Al3 As2 P1 in #156 (-2% isotropic strain within the (10-10) plane) was studied in HSE06+D3(BJ), where its calculated E_gap equals 1.87 eV.
Within r2SCANh, ordered ZnS0.5Se0.5 in #115 (-1% isotropic strain within the (001) plane) is found to have a calculated E_gap of 2.90 eV.
Within DFT-PBEsol, C1 N2 Nb1 Zr2 in #156 is found to have a calculated E_gap of 0.00 eV.
Within MS2, zinc blende CdSe in #216 is found to have a calculated E_gap of 0.92 eV. Experiment gives it a band gap of 1.7 eV (zincblende, 300 K).
B1 N1 in #187 ((0001) in-plane biaxial strain of -4.5%, no out-of-plane cell relaxation) was studied in GW (G0W0@PBE), where its calculated E_gap equals 6.31 eV. In experiments on unstrained B1 N1 (P-6m2), the optical gap is 6.04 eV (deep-UV cryogenic micro-photoluminescence of the exciton).
brucite MgH2O2 in P-3m1 was studied in PBE0@PBE, where its calculated E_gap equals 7.29 eV.
Al1 N3 Sc2 in #164 was studied in DFT (r2SCAN), where its calculated E_gap equals 0.78 eV.
rock-salt NaBr in Fm-3m was studied in HSE06@PBE, where its calculated E_gap equals 5.32 eV. Experiment gives it a band gap of 7.1 eV.
Bi2 I1 Lu1 O4 in #123 was studied in WC, where its calculated E_gap equals 1.46 eV.
Within HSE06@PBE, O1 Zn1 in #216 ((111) in-plane biaxial strain of -3%, no out-of-plane cell relaxation) is found to have a calculated E_gap of 2.58 eV. As measured, unstrained O1 Zn1 (zinc blende, F-43m) has a band gap of 3.27 eV.
Within DFT (r2SCAN), SiGe in P-3m1 (+2.4% uniaxial strain along [0001]) is found to have a calculated E_gap of 0.31 eV. In the lab, Si0.5Ge0.5 (alloy, amorphous) shows an optical gap of 1.43 eV (film, hydrogenated a-Si,Ge:H, about 50 at.% Ge, magnetron sputtered, Tauc plot).
Within HSEsol, GeC in R-3m (+2% uniaxial strain along [1-100]) is found to have a calculated E_gap of 1.07 eV.
Within DFT-PBEsol, SnSb in I4mm is found to have a calculated E_gap of 0.00 eV. As measured, SnSb (phase not stated) has a band gap of 0 eV (a metal, no gap).
Be1 Se1 Te1 Zn1 in #156 (+0.75% isotropic strain within the (0001) plane) was studied in HSE06@PBE, where its calculated E_gap equals 2.16 eV.
Within HSE06@PBE, cubic Li3Bi is found to have a calculated E_gap of 0.83 eV. In the lab, it shows a band gap of 0.7 eV (thermal gap).
Within HSEsol, Cd1 Se1 Sn1 Te1 in #156 (in the unit cell of CdZnSeTe) is found to have a calculated E_gap of 0.00 eV.
rock salt NbC (+3% isotropic strain within the (001) plane) was studied in PBEsol+SOC, where its calculated E_gap equals 0.00 eV. When unstrained NbC (NaCl type, Fm-3m) is measured, the band gap is 0 eV (a metal, no gap).
Within DFT-PBEsol, B2 MgAg in Pm-3m (+0.8% biaxial strain in the (110) plane) is found to have a calculated E_gap of 0.00 eV. As measured, unstrained MgAg (Pm-3m) has a band gap of 0 eV (metallic, no gap).
Ta2VCN2 in P3m1 was studied in DFT-PBEsol, where its calculated E_gap equals 0.00 eV.
Within revTPSS, As2 O6 Pb1 in #162 is found to have a calculated E_gap of 2.28 eV.
Within hybrid DFT (HSE06), C3 Si2 Ti1 in #119 is found to have a calculated E_gap of 1.64 eV.
antiperovskite K3BrO was studied in DFT (LDA), where its calculated E_gap equals 0.73 eV.
bcc Ta (at 4.5 GPa) was studied in revPBE, where its calculated E_gap equals 0.00 eV. In the lab, Ta (Im-3m) at ambient pressure shows a band gap of 0 eV (a metal, no gap).
Within GW (G0W0@PBE), zinc blende InP ((001) in-plane biaxial strain of -1.5%, no out-of-plane cell relaxation) is found to have a calculated E_gap of 1.34 eV. Experiment gives unstrained InP (cubic, F-43m) a band gap of 1.34 eV (293 K).
Within GW (G0W0@PBE), antifluorite Li2Te is found to have a calculated E_gap of 3.62 eV.
ScInN2 in P4/mmm was studied in hybrid DFT (HSE06), where its calculated E_gap equals 1.70 eV.
Hg1 Na2 O2 in #139 (-1.5% isotropic strain within the (001) plane) was studied in PBE+D3, where its calculated E_gap equals 1.64 eV.
Within r2SCAN+D3(BJ), rock salt LiH (at 20 GPa) is found to have a calculated E_gap of 3.26 eV.
Within HSE06@PBE, rock salt CsF in #225 is found to have a calculated E_gap of 7.49 eV. Experiment gives it a band gap of 10.0 eV.
Within B3LYP, zinc blende GaP (at 8 GPa) is found to have a calculated E_gap of 2.73 eV. Measurements on GaP (F-43m) at ambient pressure find a band gap of 2.26 eV (approximate).
Within HSE06@PBE, 6H-SiC in P63mc (+2.4% biaxial strain in the (11-20) plane) is found to have a calculated E_gap of 2.70 eV. Experiment gives unstrained SiC (6H, P63mc) a band gap of 3.02 eV (low temperature).
RbCl in R-3m was studied in HSE06@PBE, where its calculated E_gap equals 6.44 eV. In the lab, RbCl (NaCl structure, Fm-3m) shows a band gap of 8.35 eV.